DFT results

[rSCAN] rock salt zirconium carbide (Fm3̄m, No. 225) (remark: doubtful: it includes the strain energy of another functional's geometry): formation energy = -1.07 eV per atom; vs experimental value: formation enthalpy -196.6 kJ/mol (B1, 298 K)
[DFT-PBEsol] WCr2P3 (P-6m2): formation energy = -0.57 eV per atom
[r2SCAN+D3(BJ)] gamma-GaSe (R3m) (remark: doubtful: it includes the strain energy of another functional's geometry): formation energy = -0.68 eV per atom; vs experimental value: GaSe (phase not stated): formation enthalpy -145 kJ/mol, or -0.7514 eV/atom (single crystal, 298.15 K, combustion and synthesis calorimetry)
[LAK] tantalum niobium arsenide TaNbAs₂ (Imm2, No. 44) (remark: doubtful: it includes the strain energy of another functional's geometry): formation energy = -0.60 eV per atom
[revPBE] β-diniobium nitride (P3̄1m, No. 162) (remark: doubtful: it includes the strain energy of another functional's geometry): formation energy = -0.95 eV per atom; vs experimental value: formation enthalpy -255.6 kJ/mol (298.15 K, combustion bomb calorimetry)
[DFT-r2SCAN] AlH₃ (aluminum hydride) (Pnnm, No. 58) (remark: doubtful: it includes the strain energy of another functional's geometry): formation energy = -0.06 eV per atom; vs experimental value: formation enthalpy -7.1 kJ/mol (powder, DSC)
[LAK] GeSiO4 (Pmn21) (remark: doubtful: it includes the strain energy of another functional's geometry): formation energy = -2.32 eV per atom
[DFT-r2SCAN] Zn₃Al₂Si₃N₈ (Pm, No. 6) (remark: doubtful: it includes the strain energy of another functional's geometry): formation energy = -1.05 eV per atom